Calculated properties

Crystal; Symmetry; Functional; Result; measured
Zr2InC MAX phase; P63/mmc; PBE+D3; bulk modulus 128 GPa; bulk modulus 127 GPa (211 MAX phase, hexagonal, powder, high-pressure XRD in DAC)
chalcopyrite CGSe; -; PBE; volume 22.7 Å³ per atom; volume 21.76 Å³/atom (293 K, diffraction)
EuPO4; P21/c; revPBE+D3; "isotropic shear modulus 51.8 GPa; isotropic Young's modulus 132 GPa; isotropic Poisson's ratio 0.277; elastic constant C11 211 GPa; elastic constant C12 51.6 GPa; elastic constant C13 58.9 GPa"; shear modulus 63 GPa (monazite), Young's modulus 162 GPa (monazite)
A15 triniobium aluminide; #223; PBEsol; spin moment of Nb 0.00 μB; -